{"compound": "Ti2NbPt3", "space_group": "Imma", "method": "r2SCAN", "formation energy per atom [eV/atom]": -0.89}
{"compound": "In₁₄Sn₅S₂₆", "space_group": "Cm, monoclinic", "method": "r2SCAN", "n(In 5s) per atom summed over filled states": 0.9, "VBM-referenced center of mass of the occupied In 5s partial DOS [eV]": -6.41, "n(In 5p) per atom summed over filled states": 1.5, "n(Sn 5s) per atom summed over filled states": 1.9, "VBM-referenced center of mass of the occupied Sn 5s partial DOS [eV]": -5.34, "n(Sn 5p) per atom summed over filled states": 1.6}
{"compound": "BiCoSeO6", "space_group": "P-31c", "method": "r2SCAN+U", "n(Bi 6s) per atom summed over filled states": 1.8, "VBM-referenced center of mass of the occupied Bi 6s partial DOS [eV]": -8.18, "n(Bi 6p) per atom summed over filled states": 1.1, "VBM-referenced center of mass of the occupied Bi 6p partial DOS [eV]": -4.59, "n(Co 3d) per atom summed over filled states": 7.1, "VBM-referenced center of mass of the occupied Co 3d partial DOS [eV]": -2.24}
{"compound": "CoMnP₂O₇", "space_group": "P1, triclinic", "method": "HSE06", "largest unsigned sphere-projected magnetic moment among manganese sites [μB]": 4.26, "largest unsigned sphere-projected magnetic moment among cobalt sites [μB]": 2.65}
{"compound": "Ca₂Rh₃CuAs₄", "space_group": "P4̄m2, tetragonal", "method": "r2SCAN", "Im ε_inter at ħω = 3 eV": 6.4, "Im ε_inter at ħω = 5 eV": 7.3}
{"compound": "Ba₃Ta₂MoO₉", "space_group": "P3̄m1, trigonal", "method": "r2SCAN+U", "calculated fundamental gap including spin–orbit effects [eV]": 0.00}
{"compound": "2H-AgInO₂", "measured": "AgInO2 (3-layer polytype, R-3m): smallest direct gap 3.0 eV (powder, diffuse reflectance), band gap 2.05 eV (powder, diffuse reflectance)", "method": "HSE06", "calculated minimum direct energy gap [eV]": 2.52, "calculated fundamental gap including spin–orbit effects [eV]": 1.64}
{"compound": "SrZn₂In₂", "space_group": "I4/mmm, tetragonal", "method": "r2SCAN", "Im ε_inter at ħω = 3 eV": 15, "Im ε_inter at ħω = 5 eV": 4.0}